Computed values

ordered FeGa0.25Al0.75 (Cmmm) was studied in DFT (r2SCAN), where its magnetic moment equals 0.00 μ_B/atom. MoBe6Hg32LiSe40 (P-4) was studied in r²SCAN+rVV10, where its magnetic moment equals 0.03 μ_B/atom. Within r²SCAN+rVV10, cesium gallium aluminum telluride (Cs3Ga2AlTe6) (I4/mcm) is found to have a magnetic moment of 0.00 μ_B/atom. Ti2Os intermetallic (I4/mmm) was studied in DFT (r2SCAN), where its magnetic moment equals 0.00 μ_B/atom. LaPd5 intermetallic (P6/mmm) was studied in DFT (PBEsol), where its magnetic moment equals 0.00 μ_B/atom. Within r²SCAN+rVV10, calcium magnesium bismuth telluride (CaMg4Bi2Te2) (P-3m1) is found to have a magnetic moment of 0.00 μ_B/atom. Within DFT (PBEsol), ThTaN3 (Pnma) is found to have a magnetic moment of 0.00 μ_B/atom. MgHgSe2 (Pmn21) was studied in r²SCAN+rVV10, where its magnetic moment equals 0.00 μ_B/atom. L12 Ni3Fe (Pm-3m) was studied in DFT (r2SCAN), where its magnetic moment equals 1.33 μ_B/atom. As measured, Ni3Fe (Pm-3m) has a saturation moment per atom of 1.183 μB (magnetic induction). Ge31NbTe8Se24 (R3m) was studied in r²SCAN+rVV10, where its magnetic moment equals 0.00 μ_B/atom. Within r²SCAN+U, barium strontium manganese oxide (BaSrMn2O5) (Pbam) is found to have a magnetic moment of 0.00 μ_B/atom. barium palladium hydride (Ba2PdH4) (I4/mmm) was studied in r²SCAN+rVV10, where its magnetic moment equals 0.00 μ_B/atom. TmHO (Pnma) was studied in rev-vdW-DF2 (remark: 4f moments left out), where its magnetic moment equals 0.00 μ_B/atom. K4Ba4Bi4HfSn3O24 (I-42m) was studied in DFT (r2SCAN), where its magnetic moment equals 0.00 μ_B/atom. lithium scandium rhodium bromide (LiSc6RhBr12) (R-3) was studied in r²SCAN+rVV10, where its magnetic moment equals 0.00 μ_B/atom. Within DFT (r2SCAN), double perovskite ReBa2NaO6 is found to have a magnetic moment of 0.00 μ_B/atom. Within hybrid DFT (HSE06), BeSiN2 (beryllium silicon nitride) (P41212) is found to have a magnetic moment of 0.00 μ_B/atom. Within hybrid DFT (HSE06), Li2Cs2SeS (P4/nmm) is found to have a magnetic moment of 0.00 μ_B/atom. Within DFT (r2SCAN), platinum technetium sulfide (Pt15TcS16) (C2/m) (remark: the magnetic order is undecided) is found to have a magnetic moment of 0.09 μ_B/atom. Within DFT-LDA, cobalt zinc boride (Co2Zn2B) (C2/m) (remark: the magnetic order is undecided) is found to have a magnetic moment of 0.17 μ_B/atom. Within DFT (r2SCAN), sodium calcium gold arsenide (Na2CaAu3As3) (R-3c) is found to have a magnetic moment of 0.04 μ_B/atom. Within r²SCAN+rVV10, SrSnTe2 (R-3m) is found to have a magnetic moment of 0.00 μ_B/atom. Within DFT (r2SCAN), palladium thorium oxide (Pd2Th5O12) (Cmmm) is found to have a magnetic moment of 0.00 μ_B/atom. Within DFT (r2SCAN), Y5Cu4Bi3 intermetallic (P-3m1) is found to have a magnetic moment of 0.00 μ_B/atom.